AM05 predicts that rutile SnO2 (space group P42/mnm) (-1.5% biaxial strain in the (100) plane) has a volume per atom of 12.1 Å^3/atom. When unstrained SnO2 (P42/mnm) is measured, the volume is 11.92 Å³/atom (diffraction). HSE06 predicts that Cs2InH5 (space group P4/mmm) (uniaxial strain ε = +1% along [110]) has an average electron effective mass of 0.42 m_e. OFR2 gives YCrB4 (space group Cmmm) a formation energy of -0.68 eV/atom. HSE06+D3(BJ) predicts that C9H7P3 (space group P-1) has a computed E_g^dir of 1.829 eV and a directional harmonic mean hole mass ⟨1/m_h*⟩⁻¹ of 2.009 m_e. PBEsol gives WCo3 (space group R-3m) (on the lattice of NbCo3) a computed energy band gap of 0.00 eV. r2SCAN gives FeCo3Ni3 (space group I4mm) an average DOS within approximately ±0.2 eV of the Fermi level of 0.740 states/eV per atom, a spin polarization near the Fermi level of -64.99 % and a largest local spin magnetic moment μ_spin of 2.927 μ_B. r2SCAN gives AuAg5Sn6 (space group P-3m1) (on the lattice of AuCu5Sn6) a mean distance to the closest neighbouring atom of 2.643 Å and a ⟨d⟩ from the Ag site to its 8 NNs of 2.688 Å. HSE06 predicts that orthorhombic magnesium silicon nitride (space group Pna21) (pressure: 6 GPa) has a volume per atom of 10.2 Å^3/atom. rVV10 gives C5H5BrClN (space group Pca21) (pressure: 1.5 GPa) (remark: without LO-TO splitting) a highest optical phonon frequency at Γ of 3162 cm⁻¹. MACE-MPA-0+D3(BJ) (machine-learned potential) gives Sc2STe2 (space group Cm) a Hill shear modulus of 13.45 GPa, an E_Hill of 34.69 GPa and a ν_VRH of 0.289. HISS gives HfN (space group P63/mmc) (-1.5% uniaxial strain along [0001]) a computed energy band gap of 0.00 eV. In the lab, unstrained HfN (Fm-3m) shows a band gap of 0 eV (a metal, no gap). HSE06 gives Zr3Ge (space group Pm-3n) (in the Nb3Ge lattice) an average DOS within approximately ±0.2 eV of the Fermi level of 0.816 states/eV per atom.